Computed values

GGA-PBEsol run on AlInCu₂O₄ (space group C2/m), +1% biaxial strain in the (001) plane finished: lattice parameter a = 11.61 Å, b-axis length = 3.084 Å, unit-cell parameter c = 5.389 Å, density ρ = 5.806 g/cc, average nearest-neighbor distance = 1.893 Å, shortest In–neighbor distance in the first coordination shell = 2.153 Å
WC run on NaCl-type LaSe finished: cell volume per atom = 27.4 Å³/atom; vs observed: volume = 27.65 Å³/atom (diffraction)
MACE-MPA-0+D3(BJ) (machine-learned potential) run on elpasolite LaLiCs₂Cl₆ finished: ΔE_f = -2.39 eV/atom
GGA-PBEsol run on ZrCo₂SrO₆ (space group P4/mmm), at 3 GPa finished: cell volume per atom = 9.9 Å³/atom
GGA-PBEsol run on Sn2STe, sheet, +2% biaxial strain in its plane finished: E_vac − E_VBM = 4.40 eV
PW91 run on vacancy-ordered double perovskite WCs₂Cl₆ finished: calculated bandgap energy = 0.00 eV
GGA-PBE run on stishovite (SiO₂) (space group P4₂/mnm), +6.75% shear strain between [001] and [110] (remark: doubtful: the differences between the cells may be largely numerical noise or rounding) finished: hole effective mass (harmonic mean over directions) = 1.281 m0
GGA-PBEsol run on selenospinel Rh₂CuSe₄ (remark: doubtful: the average over energy may be far from the value at the Fermi level itself, and can even change the other way) finished: DOS within ~0.4 eV of E_F = 0.439 states/eV per atom
PET-OMat-S (machine-learned potential) run on Cu₂MnLa (space group P4/mmm) (remark: not the ground state) finished: Hill-averaged shear modulus G_H = 22.93 GPa, Hill-averaged Young's modulus = 61.78 GPa, stiffness matrix element C11 = 72.88 GPa, stiffness matrix element C12 = 60.14 GPa, stiffness matrix element C13 = 58.31 GPa, stiffness matrix element C33 = 125.1 GPa
GW (G₀W₀@PBE) run on brucite MgH₂O₂ finished: calculated minimum direct energy gap = 7.590 eV
r2SCAN meta-GGA run on AlNbHfC (space group P3̄m1), +3% uniaxial strain along [0001], other dimensions held finished: calculated bandgap energy = 0.00 eV
GGA-PBEsol run on EuGe2-type CaSi₂, -1.5% biaxial strain in the (11-20) plane finished: strain perpendicular to the (112̄0) plane = 0.987 %
PET-MAD-S 1.6 (machine-learned potential) run on Ga₃AsSb₂ (space group P3m1) finished: cell volume per atom = 26.9 Å³/atom
GGA-PBE run on NiPtFe (space group I4mm), on the lattice of FeCoNi finished: magnetic moment = 1.25 μB per atom
GGA-PBEsol run on 4H-Si finished: density ρ = 2.332 g/cc, average nearest-neighbor distance = 2.348 Å, lattice parameter a = 3.832 Å, unit-cell parameter c = 12.58 Å, mean bond length between the Si site and its 4 nearest neighbours = 2.351 Å; vs observed: a = 3.837, c = 12.586 Å (4-layer polytype, synchrotron X-ray diffraction); Si (diamond, Fd-3m): density = 2.34 g/cm³ (theoretical (fully dense))
rigid-ion Morse (force field) run on Zr₃GeO₈ (space group I4̄2m) finished: cell volume per atom = 11.1 Å³/atom; vs observed: volume = 10.91 Å³/atom (diffraction)
PET-OMAD-S (machine-learned potential) run on Al₃P₂Sb (space group P3m1) finished: cell volume per atom = 23.0 Å³/atom
GGA-PBEsol run on Pb4SnSe5 (space group R-3m), +0.5% biaxial strain in the (0001) plane finished: strain perpendicular to the (0001) plane = -0.537 %
GGA-PBE run on InCdScO₄ (space group R3m), -2% biaxial strain in the (11-20) plane finished: cell volume per atom = 14.1 Å³/atom
PET-MAD-S 1.6 (machine-learned potential) run on Ta2W2MoN5 (space group P3m1), +2.4% biaxial strain in the (0001) plane finished: elastic strain energy = 21.43 meV/atom, mean biaxial stress (tension positive) = 13.57 GPa
r2SCAN meta-GGA run on spinel Co₃O₄ finished: magnetic moment = 0.68 μB per atom
GFN1-xTB (tight binding) run on WMo3S8 (space group P-6m2), -0.5% biaxial strain in the (0001) plane (remark: doubtful: it relaxed to a cell whose proportions differ from the given one's by over 8%) finished: electron effective mass = 0.94 m0
DFT-LDA run on GeSi3 (space group R3m), -2% biaxial strain in the (0001) plane finished: elastic strain energy = 11.41 meV/atom, mean biaxial stress (tension positive) = -4.692 GPa
AM05 run on Na2ReSe4 (space group P-62m) finished: DOS within ~0.4 eV of E_F = 0.619 states/eV per atom